* Y$_3$PdAg$_2$ (P4/mmm), with the lattice vectors of Y$_3$PdZn$_2$: DFT (PBEsol) (remark: without LO-TO splitting) highest-frequency Γ mode without LO–TO splitting 176 cm⁻¹
* Sc$_2$O (P6$_3$mc), with the lattice vectors of Sc$_2$N: r2SCAN+D3(BJ) N(E) within ~0.2 eV of E$_F$ 0.883 states/eV per atom
* ordered Zn$_{0.5}$Hg$_{0.5}$O (C2/c): SevenNet-0 (machine-learned potential) volume per atom 14 Å³ per atom
* CuAlSnS$_4$ (I-4): BLYP calculated direct gap E$_g$,dir 1.245 eV
* HfZrNbTe6 (P3m1), +1.6% biaxial strain in the (0001) plane: r2SCAN+rVV10 lowest optical phonon frequency at Γ (imaginary shown as negative) 19.64 cm⁻¹
* TiAlC$_2$ (P3m1), with the lattice vectors of WAlC$_2$: optB88-vdW N(E) within ~0.2 eV of E$_F$ 1.129 states/eV per atom, average band velocity magnitude at E$_F$ 1.725 10⁵ m/s, largest local magnetic moment (spin contribution) 0.000 Bohr magnetons
* Ra$_4$AsP$_3$H$_4$ (R3m): DD-PBE0 calculated electronic band gap 1.9 eV
* KNbO3 (Amm2), +1.6% biaxial strain in the (010) plane: DD-r2SCANH calculated direct gap E$_g$,dir 4.994 eV
* CaAg$_3$Ga$_2$ (P6/mmm): PET-OMat-S (machine-learned potential) VRH shear modulus G 26.71 GPa, Young's modulus (Voigt–Reuss–Hill average) 70.69 GPa, single-crystal elastic constant C11 102.2 GPa, single-crystal elastic constant C12 54.07 GPa, single-crystal elastic constant C13 40.82 GPa, single-crystal elastic constant C33 125.2 GPa
* YAg$_2$Zn$_2$ (I4/mmm), ε$_{biax}$ = -2.4% in the (110) plane: WC volume per atom 18 Å³ per atom
* TiV2C2 (Immm): r2SCAN+SOC volume per atom 11 Å³ per atom
* scheelite-type LuAsO$_4$: DFT (PBEsol) (remark: without LO-TO splitting) highest-frequency Γ mode without LO–TO splitting 791 cm⁻¹; vs expt.: LuAsO4 (I41/amd): highest zone-centre phonon 905 cm⁻¹ (polarised Raman)